formula & space group & case & observed & theory & remark & result \\
\hline
C$_{3}$Ta$_{2}$TiW & R3m, No. 160 & - & - & PBEsol+DMFT & - & computed electronic band gap 0.00 eV \\
Ba2ZnGe & R3m & - & - & r2SCAN & - & formation energy per atom -0.46 eV per atom \\
CuSbSnTe & R3m, No. 160 & - & - & HSE06 & - & formation energy per atom -0.15 eV per atom \\
2H-Se$_{2}$W & P6$_{3}$/mmc, No. 194 & -1% uniaxial strain along [0001] & unstrained Se2W (2H, P63/mmc): band gap = 1.3 eV (time-resolved ARPES) & DD-RSH-CAM & - & computed electronic band gap 1.39 eV \\
CuGaSe$_{4}$Si & I$\bar{4}$, No. 82 & - & - & r2SCAN & - & volume 23.3 Å^3/atom \\
AgCuBi & I4mm & - & - & MS-PBEl & - & volume 19.6 Å^3/atom \\
As$_{2}$In$_{5}$P$_{3}$ & I$\bar{4}$m2, No. 119 & - & As2In5P3 (alloy, F-43m): band gap = 0.93 eV (film, 4 K, photoluminescence) & r2SCAN+rVV10 & - & computed direct band gap 0.592 eV \\
VMoF6 & R-3 & +2.25% uniaxial strain along [11-20], other dimensions held & - & MACE-MPA-0 (machine-learned potential) & without LO-TO splitting & highest-frequency Γ mode without LO–TO splitting 533 1/cm \\
Ba$_{3}$IrO$_{6}$ & C2/m, No. 12 & - & - & HSE06 & not the ground state & computed electronic band gap 1.66 eV \\
CoPPd & P4/nmm, No. 129 & - & - & r2SCAN & - & cell parameter a 3.583 Å; lattice parameter c 5.802 Å; ρ$_{calc}$ 8.754 g/cm^3; mean nearest-neighbor separation 2.238 Å \\
CV & Cmcm, No. 63 & on the lattice of VB & unstrained CV (NaCl type, Fm-3m): band gap = 0 eV (a metal, no gap) & HSE06 & - & computed electronic band gap 0.00 eV \\
Cd$_{5}$S$_{3}$Te$_{2}$ & Imm2, No. 44 & - & - & Stillinger-Weber (force field) & - & incompressibility 52 GPa \\
Al$_{3}$In$_{5}$Ni$_{4}$ & P$\bar{4}$3m, No. 215 & - & - & r2SCAN & - & highest zone-center phonon frequency of the computed cell 247.5 1/cm; NiIn$_{2}$–NiAl$_{2}$ mixing energy (Fm$\bar{3}$m endmembers as reference) 60.64 meV/atom \\
Ga2TaNbO8 & Cm & - & - & HSE06+BSE & - & electron–hole binding energy of the lowest direct excitonic state 1.113 eV; lowest optically allowed excitonic transition energy 4.646 eV; 589 nm refractive index with excitonic contributions included 2.119 \\
CoO$_{2}$Pd delafossite & - & -1.6% biaxial strain in the (10-10) plane & unstrained CoO2Pd (R-3m): band gap = 0 eV (a metal, no gap) & r2SCAN+SOC & - & computed electronic band gap 0.00 eV \\
BrCl$_{5}$MnRb$_{2}$ & I4mm, No. 107 & - & - & PBEsol+SOC & - & highest spin magnetic moment among all atomic sites 2.906 μ_B; highest atom-resolved orbital moment m$_{L}$ in absolute value 0.003 μ_B \\